titanium, (0001) slab, about 14 Å thick, with Ag for the outermost Ti by r2SCAN => work function 3.7 eV
(11-20)-oriented Co2Pd surface [P-3m1, no. 164], 3.9 Å film by r2SCAN => work function 4.5 eV
(010)-oriented nickel monosilicide surface [Pmmn, no. 59], 6.5 Å film by PBEsol => work function 4.9 eV [experiment: NiSi (Pnma): work function 4.7 eV]
FeB-type HfSi [Pnma], (100) surface, 3.4 Å film by rev-vdW-DF2 => work function 3.5 eV
TaNb2N3 [P-6m2], (11-20) surface, 4.4 Å film by r2SCAN => work function 4.1 eV
(100)-oriented N5NbTi2Zr2 surface [C2/m, no. 12], 18.2 Å film by PW91 => work function 3.7 eV
(100)-oriented TiSi2-type titanium digermanide surface, 6.2 Å film by r2SCAN => work function 4.1 eV
(10-10)-oriented IrMn3 surface [P6_3/mmc, no. 194], 13.3 Å film by LDA (remark: doubtful) => work function 5.1 eV
(001)-oriented rock-salt indium(III) nitride surface [Fm-3m, no. 225], 16.3 Å film by PBE (remark: doubtful) => work function 4.2 eV
W3GeSi5 [C2], (001) surface, 19.9 Å film by PBEsol => work function 4.4 eV
Ag3Au, (0001) slab, about 9 Å thick, with Pd for the outermost Ag by PBE => work function 5.1 eV
(110)-oriented cubic boron monoarsenide surface, 5.1 Å film by PBE => work function 5.5 eV
(110)-oriented zinc-blende BiTl surface, 9.7 Å film by rVV10 => work function 4.3 eV
Au [Im-3m], (110) surface, 4.6 Å film by optB88-vdW => work function 5.5 eV [experiment: Au (fcc, Fm-3m): work function 5.37 eV ((110) face)]
AuCuSn2 [P-3m1], (10-10) surface, 3.7 Å film by PBEsol => work function 4.4 eV
(0001)-oriented hexagonal niobium disilicide surface, 8.8 Å film by PBE => work function 4.1 eV [experiment: NbSi2 (P6222): work function 4.2 eV]
ordered BiTa0.5Nb0.5Se4, 2D sheet by PBE => work function 5.4 eV
(100)-oriented PdPtSi2 surface [Pmn2_1, no. 31], 3.5 Å film by PBE => work function 4.8 eV
(11-20)-oriented Au2In3Sn surface [R3m, no. 160], 9.3 Å film by PBE => work function 4.2 eV
(010)-oriented MnMo surface [Cmmm, no. 65], 12.7 Å film by PBEsol => work function 4.7 eV
(110)-oriented C2TaZr surface [P4/mmm, no. 123], 9.2 Å film by LDA => work function 3.8 eV
(001)-oriented pyrite-type rhodium ditelluride surface, 12.9 Å film by PBEsol => work function 4.5 eV
(11-20)-oriented PtSTe surface [P3m1, no. 156], 5.8 Å film by LDA => work function 5.4 eV
(010)-oriented ordered MoAs0.5P0.5 surface [Pmc2_1, no. 26], 12.8 Å film by PBE => work function 3.5 eV
(110)-oriented Al4OsRu surface [C2/m, no. 12], 11.8 Å film by PBEsol => work function 4.4 eV
(001)-oriented rock-salt titanium mononitride surface [Fm-3m, no. 225], 4.2 Å film by PBE => work function 2.6 eV [experiment: TiN (Fm-3m): work function 4.7 eV]
(11-20)-oriented CHf2N surface [R-3m, no. 166], 8.1 Å film by r2SCAN => work function 3.2 eV
(010)-oriented Ca2GaSb surface [Amm2, no. 38], 6.9 Å film by PBEsol => work function 3.3 eV
Ta2AsP [Imm2], (010) surface, 6.7 Å film by optB88-vdW => work function 4.9 eV
(010)-oriented AuLa surface [Cmcm, no. 63], 11.4 Å film by PBE => work function 1.9 eV
(111)-oriented face-centered cubic palladium surface, 6.7 Å film by r2SCAN => work function 5.2 eV [experiment: work function 5.55 eV ((111) face)]
(110)-oriented L10 FeNi surface [P4/mmm, no. 123], 8.9 Å film by PBE => work function 4.6 eV